Calculated properties

According to MACE-MPA-0 (machine-learned potential), hexagonal O3PtSr [P6322] has a lowest zone-centre optic mode frequency (negative when imaginary) of 63.15 cm⁻¹. At the HSE06+D3(BJ) level, monoclinic C12Cl8N4O2 [C2/m] shows a formation energy from the elements of 0.04 eV/atom. At the HSE06+D3 level, triclinic C8H12N4 [P-1] shows a lattice parameter a of 5.303 angstrom, a unit-cell edge length b of 6.084 angstrom, a unit-cell parameter c of 7.513 angstrom, a D_calc of 1.203 g/cm³, a ⟨d_NN⟩ of 1.143 angstrom and a shortest bond length from C to its first coordination sphere of 1.088 angstrom. In the lab, it shows a = 5.422, b = 6.157, c = 7.628 Å (183 K, X-ray diffraction, on the paper's own axes). At the GGA-PBEsol level, tetragonal CrZn3 [I4/mmm] (spin-paired calculation) shows a lattice parameter a of 3.662 angstrom, a unit-cell parameter c of 15.42 angstrom, a D_calc of 7.970 g/cm³ and a ⟨d_NN⟩ of 2.577 angstrom. At the DD-r²SCANH level, tetragonal Au3NaTe4Zr [P-42m] ((100) plane strained biaxially by -3.6%) shows a computed min. direct gap of 1.531 eV. According to r²SCAN, trigonal AlIn5P5Sb [P3m1] ([1-100] axis strained uniaxially by -1%) has a total energy per atom referenced to zero strain of 0.545 meV/atom and a σ_uniaxial (tensile > 0) of -0.773 GPa. According to MS1, hexagonal NiO3Sr ([1-100] axis strained uniaxially by +1.5%) has a computed min. direct gap of 2.220 eV. At the optB88-vdW level, hexagonal C2GaInNb4 [P-6m2] (ε_biax = -2.4% in the (0001) plane, all other strains zero) shows a near-Fermi-level density of states (DOS, window half-width ≈ 0.2 eV) of 0.439 states/eV per atom. At the HSE06 level, hexagonal InLaPdPt [P63mc] shows a computed VBM–CBM gap of 0.00 eV. At the SG4 level, BaSr3Ti4O12 [Amm2] shows a conduction-band effective mass of 0.57 m0. At the MS0 level, Mg4Rh2PtAu [R-3m] (-0.5% biaxial strain in the (0001) plane) shows a near-Fermi-level density of states (DOS, window half-width ≈ 0.2 eV) of 0.144 states/eV per atom. At the GFN1-xTB (tight binding) level, Si5Ge3Sn2 [Cm] (-1.5% uniaxial strain along [001]) shows a total energy per atom referenced to zero strain of 1.893 meV/atom and a σ_uniaxial (tensile > 0) of -1.673 GPa. According to LDA, hexagonal Au2Ba [P6/mmm] has a compression modulus of 60 GPa. At the TASK level, trigonal CrLiS2 [P-3m1] (remark: not the ground state) shows a magnetic moment per atom of 0.75 μB/atom. At the SCAN level, rhombohedral CuPd [R-3m] shows a formation energy from the elements of -0.09 eV/atom. Measurements on CuPd (Pm-3m) find a formation enthalpy of -25.3 kJ/mol. According to CHGNet 0.3.0 (machine-learned potential), cubic CoGeIrSc [F-43m] (at 15 gigapascals) has a volume of 13.6 Å³/atom. At the PET-OMat-S (machine-learned potential) level, hexagonal AlCu2Ti [P63/mmc] shows a volume of 14.1 Å³/atom. When AlCu2Ti (Fm-3m) is measured, the volume is 13.66 Å³/atom (diffraction). At the vdW-DF-cx level, tetragonal Mo2B [I4/mcm] shows a near-Fermi-level density of states (DOS, window half-width ≈ 0.2 eV) of 0.713 states/eV per atom. According to SevenNet-0 (machine-learned potential), Ir2Sn2SeS [Pc] (-1.2% biaxial strain in the (010) plane) has a total energy per atom referenced to zero strain of 2.349 meV/atom and an average in-plane normal stress (+ tensile, − compressive) of -1.607 GPa. At the PBEsol+D3(BJ) level, cubic La [Im-3m] (remark: doubtful: the cell is unstable against strain in DFT) shows an elastic constant C11 of -20.61 GPa, an elastic constant C12 of 55.19 GPa and an elastic constant C44 of 1.45 GPa. Measurements on it find a C44 of 10 GPa (bcc, bcc phase, stabilised by temperature). At the MACE-MPA-0+D3(BJ) (machine-learned potential) level, rhombohedral Ga6InSb7 [R3] shows a formation energy from the elements of -0.10 eV/atom. At the MACE-MPA-0 (machine-learned potential) level, Nb2CrMo [P4/mmm] shows a volume of 16.1 Å³/atom. According to GGA-PBEsol, cubic NiO [Fm-3m] ((001) plane strained biaxially by +1.6%) (remark: not the ground state; doubtful; without LO-TO splitting) has a highest optical phonon frequency at Γ of 379 cm⁻¹. In experiments on NiO (Fm-3m), the highest zone-centre phonon is 399 cm⁻¹ (at room temperature, by infrared reflectivity, on a single crystal). According to r²SCAN+D3(BJ), orthorhombic F6NO2Pt [Cmmm] (+1.6% [010] uniaxial strain, lateral dimensions fixed) has a magnetic moment per atom of 0.10 μB/atom.